[RPBE] MoP [P63/mmc]: calculated band gap = 0.0 eV [expt.: MoP (P-6m2): band gap = 0 eV (a metal, no gap)]
[MS2] trichromium silicide (Cr3Si) [Fm-3m, cubic], +2% (110) biaxial strain (remark: doubtful): density of states within about 0.2 eV of the Fermi level = 0.418 states/eV per atom, mean Fermi velocity = 3.142 10⁵ m/s, spin polarisation near the Fermi level = -96.17 %, largest spin moment on one atom = 1.699 μB, energy relative to the unstrained cell = 11.53 meV/atom, mean in-plane stress, positive in tension = 7.815 GPa